DFT results

trigonal BiPt₃Se₅ in P31m; r2SCAN; V/N: 22 Å³ per atom
spinel cobalt chromite; r2SCAN+rVV10; formation enthalpy: -2.2 eV atom⁻¹ [measured: formation enthalpy = -1430 kJ/mol, or -2.12 eV/atom (298 K, thermochemical tables)]